Computed values

| compound | space group | expt. | theory | result |
|---|---|---|---|---|
| Al4GaIr5 | No. 123 | - | r2SCAN | crystal density 14.02 g/cc; mean nearest-neighbour distance 2.596 Å; cell length a 3.003 Å; c-axis lattice parameter 14.96 Å; average Ir-site bond length (8 nearest neighbors) 2.598 Å |
| PbCuSbTe3 | P21/m | - | HSE06 | crystal density 7.086 g/cc; mean nearest-neighbour distance 2.833 Å; cell length a 9.083 Å; lattice parameter b 4.283 Å; c-axis lattice parameter 9.531 Å; β (conventional cell) 101.5 degrees |
| Fr2NaLiS2 | P-4m2 | - | PBEsol | crystal density 5.256 g/cc; mean nearest-neighbour distance 2.985 Å; cell length a 4.638 Å; c-axis lattice parameter 7.933 Å; average S-site bond length (4 nearest neighbors) 2.707 Å |
| Cd3Sn2SeTe4 | No. 107 | - | r2SCAN | crystal density 6.716 g/cc; mean nearest-neighbour distance 2.933 Å; cell length a 4.352 Å; c-axis lattice parameter 30.39 Å; average Sn-site bond length (6 nearest neighbors) 3.083 Å |
| TaV3Ge8 | Immm | - | r2SCAN | crystal density 8.478 g/cc; mean nearest-neighbour distance 2.656 Å; cell length a 4.662 Å; lattice parameter b 8.255 Å; c-axis lattice parameter 9.310 Å; average Ta-site bond length (10 nearest neighbors) 2.734 Å |
| Nb2Co3NiSi4 | P-4m2 | - | PBEsol | crystal density 7.074 g/cc; mean nearest-neighbour distance 2.322 Å; cell length a 3.576 Å; c-axis lattice parameter 9.798 Å; average Nb-site bond length (16 nearest neighbors) 2.905 Å |
| Co3Ir | Immm | - | r2SCAN | crystal density 12.60 g/cc; mean nearest-neighbour distance 2.455 Å; cell length a 2.854 Å; lattice parameter b 4.147 Å; c-axis lattice parameter 8.221 Å; mean first-shell distance at the Co site 2.633 Å |
| bct Sn | I4/mmm | a = 3.182, c = 5.831 Å (diffraction); Sn (white tin, I41/amd): density = 7.29 g/cm³ (288 K) | r2SCAN | crystal density 7.236 g/cc; mean nearest-neighbour distance 3.317 Å; cell length a 3.536 Å; average Sn-site bond length (12 nearest neighbors) 3.390 Å |